When Mn2Co4AlGe (space group #123) is calculated with DFT-PBEsol, the net spin moment is 1.1 μB per atom.
When Sc4IrCoPt2 (space group #166) is calculated with DFT-PBEsol, the net spin moment is 0.1 μB per atom.
When CoPt (space group #38) is calculated with DFT-PBEsol, the net spin moment is 1.1 μB per atom. When CoPt (CuAu type, P4/mmm) is measured, the saturation moment per atom is 1 μB (0 K, ordered state).
When MnPtCu2 (space group #123) is calculated with PBEsol+SOC, the net spin moment is 1.1 μB per atom.
When RuPt6Ni (space group #123) is calculated with HISS, the net spin moment is 0.8 μB per atom.
We ran r2SCAN+rVV10 on Co3CuIn4 (space group #156) and found that its net spin moment is 0.7 μB per atom.
When CoNi3Se4 (space group P-43m) is calculated with mBEEF, the net spin moment is 0.2 μB per atom.
When Co3GeO4 (space group I-42m) is calculated with TM, the net spin moment is 0.9 μB per atom.
When Y2ScTiO6 (space group #148) is calculated with mBJ, the net spin moment is 0.1 μB per atom.
We ran DFT-HSE06 on Ta4Co7Ag (space group #166) (-3% uniaxial strain along [1-100], other dimensions held) and found that its net spin moment is 1.3 μB per atom.
We ran PBEsol+U on OsNiF6 (space group #148) and found that its net spin moment is 0.5 μB per atom.
When CrCo6Sn (space group #123) is calculated with BLYP+SOC, the net spin moment is 0.0 μB per atom.
We ran DFT (LDA) on FeRhAu (space group #129) and found that its net spin moment is 0.9 μB per atom.
We ran TPSS on quaternary Heusler MnRhCoSn (space group F-43m) and found that its net spin moment is 1.3 μB per atom. When MnRhCoSn (F-43m) is measured, the saturation moment per atom is 1.208 μB (5 K, SQUID magnetometry).
When Cu2FeAlO4 (space group P-3m1) (+2% biaxial strain in the (10-10) plane) is calculated with DFT-PBEsol, the net spin moment is 0.1 μB per atom.
When Mn3GaVSe8 (space group R3m) (+1% biaxial strain in the (0001) plane) is calculated with DFT-r2SCAN (remark: doubtful), the net spin moment is 0.5 μB per atom.
We ran PBEsol+SOC on CsRbIrCl4Br2 (space group #119) (+3.6% biaxial strain in the (001) plane) and found that its net spin moment is 0.0 μB per atom.
When Fe2Pd (space group #164) is calculated with DFT-PBEsol, the net spin moment is 2.0 μB per atom.
When Rb2LiCrI6 (space group #164) (-2.25% biaxial strain in the (0001) plane) is calculated with DFT-r2SCAN, the net spin moment is 0.3 μB per atom.
When L12 Fe3Ga is calculated with DFT-PBEsol, the net spin moment is 1.7 μB per atom.
When ordered PuSe0.25S0.75 (space group #221) (+2.4% biaxial strain in the (001) plane, other dimensions held) is calculated with DFT-PBEsol, the net spin moment is 2.8 μB per atom.
When PuCl3 (space group #194) is calculated with HISS, the net spin moment is 1.2 μB per atom.
When Rh4NiPt5 (space group #156) is calculated with DFT-HSE06, the net spin moment is 1.0 μB per atom.
When Sc3Ag3VSe8 (space group #166) is calculated with PBEsol+SOC, the net spin moment is 0.1 μB per atom.